Calculated properties

## NdRh4B4 (space group P42/nmc)
r2SCAN meta-GGA results
crystal density: 9.29 g/cm^3
decomposition energy ΔEd (compound minus competing phases): 49 meV per atom
DOS(EF): 0.52 per eV per atom

## vacancy-ordered double perovskite SnCs₂Br₆
r²SCAN+rVV10 results
crystal density: 4.58 g/cm^3
decomposition energy ΔEd (compound minus competing phases): -88 meV per atom
cohesive energy Ec: 3.01 eV/atom

## TiN–HfO₂–SiO₂ heterostructure with 1.8 nm of HfO₂, 0.7 nm of SiO₂ and an oxygen plane hosting 1 N
LDA results
transistor threshold voltage VTH: -0.175 V
common logarithm of the gate leakage current per unit area: -1.88 A/cm²
channel sheet carrier density: 14.1 10¹²/cm²
effective work function φ_eff: 4.03 eV
interfacial separation energy: 6.01 J/m²

## ErAl2Si2 (space group P-3m1)
r2SCAN meta-GGA results
crystal density: 4.70 g/cm^3
decomposition energy ΔEd (compound minus competing phases): 3 meV per atom
DOS(EF): 0.29 per eV per atom

## Tl₂Si₄O₉ (space group C2)
r²SCAN+rVV10 results
cell volume per atom: 16 Å³ per atom

## BiLaO₂Se (space group I4mm)
HSE06 hybrid DFT results
computed smallest direct gap: 2.38 eV

## cesium yttrium nickel arsenide (CsYNi₄As₄) (space group P4/mmm), (001)-oriented surface, treated as non-magnetic
r2SCAN meta-GGA results
specific surface energy: 0.4 J/m²

## K2NiF4-type CoSr₂O₄
r2SCAN meta-GGA results
magnetic moment per atom: 0.3 Bohr magnetons per atom

## LuTa₈Ru intermetallic (space group P4/nmm), (001)-oriented surface
r2SCAN meta-GGA results
work function φ: 3.3 eV

## Si: silicon with 1 As added and 3 Si removed, in charge state −2, structure b84e03
PBEsol results
E − E_initial: -0.51 eV

## rhombohedral TiBaO₃
r2SCAN meta-GGA results
formation energy: -3.4 eV/atom
experiment: TiBaO3 (P4mm): formation enthalpy = -1659.8 kJ/mol (298 K)

## MoSi2-type Zr2Pd (space group I4/mmm)
r²SCAN+rVV10 results
magnetic moment per atom: 0.0 Bohr magnetons per atom

## aluminum-doped 4H-SiC with a doping concentration of 10^20.4 cm⁻³, grown at 2200 °C and anion share 1
HSE06 defect energies in mass action results
log₁₀ of the hole density in cm⁻³: 19.55
log10 of the compensating charge density in cm⁻³: 17.87
supersaturation Δμ: 0.0991 eV

## thulium aluminum sulfide (TmAl₃S₆) (space group I422)
r2SCAN meta-GGA results
remark: 4f moments left out
magnetic moment per atom: 0.0 Bohr magnetons per atom

## chalcopyrite ZnGeAs2 (space group I-42d)
HSE06 hybrid DFT results
computed band gap: 1.1 eV
experiment: band gap = 1.15 eV

## LaPd₂In intermetallic (space group Fm-3m)
GGA-PBE results
cell volume per atom: 22 Å³ per atom
experiment: LaPd2In (P63/mmc): volume = 21.84 Å³/atom (293 K, diffraction)

## LaRhSi (space group P213), (110) surface
RPBE results
RPBE ΔE_ads(*N): -1.18 eV

## PrHoAl₄ intermetallic (space group P6/mmm)
BEEF-vdW results
remark: 4f moments left out
magnetic moment per atom: 0.0 Bohr magnetons per atom
experiment: Ho0.5Pr0.5Al2 (alloy): saturation moment per atom = 1.13 μB (4.2 K)

## lithium aluminum titanium oxide (LiAl₃Ti₂O₉) (space group P-3)
GGA-PBEsol results
magnetic moment per atom: 0.0 Bohr magnetons per atom

## Ba2Be3B2O8 (space group R32)
r2SCAN meta-GGA results
cell volume per atom: 11 Å³ per atom

## Ca₂SmNi₂ intermetallic (space group C2/m), (001)-oriented surface
RPBE results
remark: on (001), nearest to Ni
dissociation barrier of adsorbed N₂ (RPBE): 0.36 eV
transition-state energy ETS for dissociative adsorption of N₂ with the RPBE functional: -0.23 eV
DFT-RPBE energy of side-by-side N₂ dissociation products: -1.41 eV

## AcPt2Si2 (space group C2/m), (113) surface
r2SCAN meta-GGA results
work function φ: 3.7 eV

## BaPd intermetallic (space group P6₃/mmc), (10-10)-oriented surface
GGA-PBE results
work function φ: 1.9 eV

## ZnSe with 38% ZnS, doped with 10^15.6 cm⁻³ N, grown at 600 °C with anion share 0.35 and 10^0 bar of hydrogen, annealed at 600 °C
r²SCAN results
remark: hydrogen from H2 or its compound with the anion, whichever gives it the lower chemical potential; an upper limit
log10 of the compensating charge density in cm⁻³: 12